formula	symmetry	case	theory	remark	result	expt.
Mg3Sb2	P-3m1	-	DFT-PBEsol	-	single-crystal elastic constant C44 17.44 GPa; Voigt-Reuss-Hill Poisson ratio ν_VRH 0.314; aggregate compressional wave velocity VP 4.178 km s⁻¹; transverse sound velocity vt of the polycrystalline aggregate 2.175 km s⁻¹; Debye temperature (elastic) 245.2 K	longitudinal speed of sound 3.79 km/s, transverse speed of sound 1.98 km/s, Debye temperature 241 K (single crystal, calorimetric, T^3 term of low-temperature heat capacity)
AuCu3-type In3Y	-	at p = 2 GPa	DFT (LDA)	doubtful	mean magnitude of the group velocity on the Fermi surface 7.115 10⁵ m/s	-
cubic Laves phase Al2La	No. 227	-	DFT-PBEsol	-	N(E) within ~0.2 eV of EF 0.641 states/eV per atom; direction-averaged Drude plasma frequency 3.720 eV; bulk resistivity × MFP, directional mean 15.75 10⁻¹⁶ Ω m²	-
tetragonal BaO2	No. 139	biaxially strained by -1.2% in the (001) plane	DFT-PBEsol	-	softest optical mode frequency at q = 0 (negative if unstable) 168.4 cm^-1	-
pyrite FeS2	Pa-3	at 20 GPa	PET-OMAD-S (machine-learned potential)	without LO-TO splitting	highest phonon wavenumber at q = 0 (without LO–TO splitting) 498 cm^-1	FeS2 (pyrite, cubic, Pa-3) at ambient pressure: highest zone-centre phonon 430 cm⁻¹ (single crystal, 300 K, micro-Raman)
tetragonal AlNiRuTi	No. 99	-	DFT (LDA)	-	calculated E_gap 0.00 eV	-
B1 BaSe	-	-	DFT-r2SCAN	-	ΔEf -2.39 eV atom⁻¹	formation enthalpy -89 kcal/mol (298.15 K)
zinc-blende CdSe	No. 216	-	DFT-PBEsol	-	volume 28.2 Å3/atom	CdSe (P63mc): volume 28.05 Å³/atom (diffraction)
Li3Sb	Fm-3m	-	PBE0@PBE	-	calculated E_gap 1.82 eV	band gap 1.25 eV (β)
Li3In2	R-3m	-	SCAN	-	N(E) within ~0.2 eV of EF 0.199 states/eV per atom	-
TiSiC2	P3m1	-1% uniaxial strain along [0001]	DFT-PBEsol	without LO-TO splitting	highest phonon wavenumber at q = 0 (without LO–TO splitting) 721 cm^-1	-
rock-salt BaS	-	biaxially strained by -0.5% in the (001) plane	PW91	doubtful	electron effective mass 0.45 m0	-